Computed values

Within PET-OMAD-S (machine-learned potential), SnCuAsTe in R3m, no. 160 (remark: without LO-TO splitting) is found to have a highest optical phonon frequency at Γ of 228 1/cm.
the Zr-Rh-Pd-Au compound ZrRhPdAu in Pmmm, no. 47 (-1.6% uniaxial strain along [010]) was studied in PET-MAD-S 1.6 (machine-learned potential) (remark: without LO-TO splitting), where its highest optical phonon frequency at Γ equals 187 1/cm.
LaMn<sub>2</sub>Si<sub>2</sub> (lanthanum manganese silicide) in I4/mmm, no. 139 was studied in r²SCAN (remark: doubtful; without LO-TO splitting), where its highest optical phonon frequency at Γ equals 355 1/cm.
Within MACE-MPA-0 (machine-learned potential), CdKClBr<sub>2</sub> in P2<sub>1</sub>/m, no. 11 (remark: doubtful: it relaxed to a cell whose proportions differ from the given one's by over 8%; without LO-TO splitting) is found to have a highest optical phonon frequency at Γ of 227 1/cm.
Pb<sub>2</sub>Zn<sub>2</sub>AsP<sub>2</sub>Sb in C2, no. 5 was studied in r²SCAN (remark: without LO-TO splitting), where its highest optical phonon frequency at Γ equals 305 1/cm.
Within r²SCAN, SrBi<sub>2</sub>O<sub>6</sub> (strontium bismuth oxide) in P-31m, no. 162 (at 9 GPa) (remark: without LO-TO splitting) is found to have a highest optical phonon frequency at Γ of 627 1/cm.
Ga<sub>3</sub>In<sub>2</sub>P<sub>3</sub>S<sub>3</sub> in Pmm2, no. 25 was studied in GGA-PBEsol (remark: without LO-TO splitting), where its highest optical phonon frequency at Γ equals 377 1/cm.
Within PET-OMat-S (machine-learned potential), SnAg<sub>2</sub>MgSe<sub>3</sub>Te in Cm, no. 8 (remark: without LO-TO splitting) is found to have a highest optical phonon frequency at Γ of 260 1/cm.
V<sub>2</sub>MoO<sub>8</sub> (vanadium molybdenum oxide) in Cmm2, no. 35 (-1% biaxial strain in the (001) plane) was studied in r²SCAN (remark: without LO-TO splitting), where its highest optical phonon frequency at Γ equals 1026 1/cm.
Within r²SCAN+rVV10, PdSiS<sub>3</sub> in C2/m, no. 12 (remark: without LO-TO splitting) is found to have a highest optical phonon frequency at Γ of 570 1/cm.
HgI2 in Cmc21 (at 1 GPa) was studied in rVV10 (remark: without LO-TO splitting), where its highest optical phonon frequency at Γ equals 172 1/cm. Experiment gives HgI2 (red, P42/nmc) at ambient pressure a highest zone-centre phonon of 144 cm⁻¹ (single crystal, B1g mode; some weaker modes not observed, Raman).
the Zr-Ag-Ni compound ZrAgNi<sub>4</sub> in F-43m, no. 216 was studied in HSE (remark: without LO-TO splitting), where its highest optical phonon frequency at Γ equals 362 1/cm.
monteponite (cadmium oxide) (+1.6% biaxial strain in the (001) plane, other dimensions held) was studied in HISS (remark: without LO-TO splitting), where its highest optical phonon frequency at Γ equals 260 1/cm. When unstrained CdO (rocksalt, Fm-3m) is measured, the highest zone-centre phonon is 262 cm⁻¹ (infrared measurements).
In<sub>2</sub>CdGeO<sub>6</sub> in R3, no. 146 was studied in MACE-MPA-0 (machine-learned potential) (remark: without LO-TO splitting), where its highest optical phonon frequency at Γ equals 594 1/cm.
MoGaO4 in Cmmm was studied in r²SCAN (remark: without LO-TO splitting), where its highest optical phonon frequency at Γ equals 835 1/cm.
BAl<sub>2</sub>N<sub>3</sub> in Cmc2<sub>1</sub>, no. 36 was studied in PET-OMAD-S (machine-learned potential) (remark: without LO-TO splitting), where its highest optical phonon frequency at Γ equals 900 1/cm.
the V-W-Cr compound V<sub>4</sub>WCr in P4/mmm, no. 123 was studied in HSE (remark: without LO-TO splitting), where its highest optical phonon frequency at Γ equals 316 1/cm.
FrRbTiCl<sub>6</sub> (francium rubidium titanium chloride) in F-43m, no. 216 (on the lattice of FrCsTiCl6) was studied in GGA-PBEsol (remark: without LO-TO splitting), where its highest optical phonon frequency at Γ equals 325 1/cm.
Within PET-OMat-S (machine-learned potential), GaIn<sub>2</sub>PSb<sub>2</sub> in P-4m2, no. 115 (on the lattice of In2GaAsSb2) (remark: without LO-TO splitting) is found to have a highest optical phonon frequency at Γ of 269 1/cm.
SnGe (tin germanide) in P-6m2, no. 187 was studied in HISS (remark: without LO-TO splitting), where its highest optical phonon frequency at Γ equals 271 1/cm.
ZrSnO<sub>4</sub> (zirconium tin oxide) in Cmmm, no. 65 (at 2 GPa) was studied in HISS (remark: without LO-TO splitting), where its highest optical phonon frequency at Γ equals 816 1/cm.
WGe in P213 was studied in HSE (remark: without LO-TO splitting), where its highest optical phonon frequency at Γ equals 301 1/cm.
Within r²SCAN, the Mg-La compound MgLa<sub>2</sub> in Cmcm, no. 63 (+0.5% biaxial strain in the (001) plane) (remark: without LO-TO splitting) is found to have a highest optical phonon frequency at Γ of 198 1/cm.
Cu2In4SbPSe4 in C222 (on the lattice of Cu2In4SbPTe4) was studied in PET-OMat-S (machine-learned potential) (remark: without LO-TO splitting), where its highest optical phonon frequency at Γ equals 238 1/cm.